{"compound": "La2Zn2Al3", "space_group": "C2/m", "method": "r2SCAN meta-GGA", "elastic shear modulus [GPa]": 42.6, "Young's modulus (Y) [GPa]": 104, "transverse contraction ratio": 0.22, "mass per unit volume [g/cc]": 5.28, "K [GPa]": 61.3, "universal elastic anisotropy (AU)": 0.83}
{"compound": "GeTe2", "space_group": "I-42d", "method": "r²SCAN+rVV10", "elastic shear modulus [GPa]": 9.6, "Young's modulus (Y) [GPa]": 24.1, "transverse contraction ratio": 0.26, "mass per unit volume [g/cc]": 5.36, "K [GPa]": 12.0, "universal elastic anisotropy (AU)": 11}
{"compound": "C26H19N3O6", "space_group": "C2", "method": "r²SCAN+rVV10", "elastic shear modulus [GPa]": 4.4, "Young's modulus (Y) [GPa]": 11.9, "transverse contraction ratio": 0.35, "mass per unit volume [g/cc]": 1.46, "K [GPa]": 12.2, "universal elastic anisotropy (AU)": 6.7}
{"compound": "Sc3RuAl2", "space_group": "No. 123", "method": "r2SCAN meta-GGA", "elastic shear modulus [GPa]": 63.2, "Young's modulus (Y) [GPa]": 157, "transverse contraction ratio": 0.24, "mass per unit volume [g/cc]": 4.39, "K [GPa]": 100, "universal elastic anisotropy (AU)": 0.89}
{"compound": "C13H21NaO4", "space_group": "P1", "method": "r²SCAN+rVV10", "elastic shear modulus [GPa]": 5.7, "Young's modulus (Y) [GPa]": 14.6, "transverse contraction ratio": 0.29, "mass per unit volume [g/cc]": 1.29, "K [GPa]": 11.1, "universal elastic anisotropy (AU)": 0.93}
{"compound": "L12 Ni3Sn", "space_group": "Pm-3m", "method": "r2SCAN meta-GGA", "elastic shear modulus [GPa]": 86.3, "Young's modulus (Y) [GPa]": 224, "transverse contraction ratio": 0.30, "mass per unit volume [g/cc]": 9.76, "K [GPa]": 187, "universal elastic anisotropy (AU)": 0.47}
{"compound": "Na4InSbO6", "space_group": "No. 5", "method": "r2SCAN meta-GGA", "elastic shear modulus [GPa]": 57.3, "Young's modulus (Y) [GPa]": 142, "transverse contraction ratio": 0.24, "mass per unit volume [g/cc]": 4.86, "K [GPa]": 87.6, "universal elastic anisotropy (AU)": 0.49}
{"compound": "Ni2Au3Zn4", "space_group": "No. 12", "method": "r2SCAN meta-GGA", "elastic shear modulus [GPa]": 37.5, "Young's modulus (Y) [GPa]": 104, "transverse contraction ratio": 0.38, "mass per unit volume [g/cc]": 12.7, "K [GPa]": 148, "universal elastic anisotropy (AU)": 1.5}
{"compound": "Y2CrNiSi2C", "space_group": "No. 8", "method": "r2SCAN meta-GGA", "elastic shear modulus [GPa]": 80.8, "Young's modulus (Y) [GPa]": 199, "transverse contraction ratio": 0.23, "mass per unit volume [g/cc]": 5.31, "K [GPa]": 124, "universal elastic anisotropy (AU)": 0.32}
{"compound": "SnBiP2", "space_group": "No. 166", "method": "r2SCAN meta-GGA", "elastic shear modulus [GPa]": 41.4, "Young's modulus (Y) [GPa]": 105, "transverse contraction ratio": 0.27, "mass per unit volume [g/cc]": 7.05, "K [GPa]": 77.8, "universal elastic anisotropy (AU)": 0.74}
{"compound": "C6H10BaNiO11", "space_group": "No. 9", "method": "r²SCAN+U+rVV10", "elastic shear modulus [GPa]": 13.2, "Young's modulus (Y) [GPa]": 33.6, "transverse contraction ratio": 0.28, "mass per unit volume [g/cc]": 2.57, "K [GPa]": 24.7, "universal elastic anisotropy (AU)": 0.61}
{"compound": "Ti2NiAs2", "space_group": "No. 194", "method": "r2SCAN meta-GGA", "elastic shear modulus [GPa]": 63.2, "Young's modulus (Y) [GPa]": 165, "transverse contraction ratio": 0.31, "mass per unit volume [g/cc]": 6.60, "K [GPa]": 136, "universal elastic anisotropy (AU)": 0.44}
{"compound": "CuAl3", "space_group": "No. 62", "method": "r2SCAN meta-GGA", "elastic shear modulus [GPa]": 48.5, "Young's modulus (Y) [GPa]": 126, "transverse contraction ratio": 0.30, "mass per unit volume [g/cc]": 3.96, "K [GPa]": 102, "universal elastic anisotropy (AU)": 0.17}
{"compound": "Fe4O5", "space_group": "Cmcm", "method": "r²SCAN+U", "elastic shear modulus [GPa]": 65.4, "Young's modulus (Y) [GPa]": 176, "transverse contraction ratio": 0.34, "mass per unit volume [g/cc]": 5.58, "K [GPa]": 187, "universal elastic anisotropy (AU)": 1.2, "expt.": "bulk modulus = 188 GPa (high-pressure Fe4O5, powder, 300 K, synchrotron XRD in diamond-anvil cell)"}
{"compound": "Sc5PtAu4", "space_group": "No. 123", "method": "r2SCAN meta-GGA", "elastic shear modulus [GPa]": 42.3, "Young's modulus (Y) [GPa]": 114, "transverse contraction ratio": 0.35, "mass per unit volume [g/cc]": 10.5, "K [GPa]": 123, "universal elastic anisotropy (AU)": 0.40}
{"compound": "CaCd(OH)2Cl2", "space_group": "No. 156", "method": "r²SCAN+rVV10", "elastic shear modulus [GPa]": 20.3, "Young's modulus (Y) [GPa]": 53.8, "transverse contraction ratio": 0.32, "mass per unit volume [g/cc]": 3.54, "K [GPa]": 48.3, "universal elastic anisotropy (AU)": 0.35}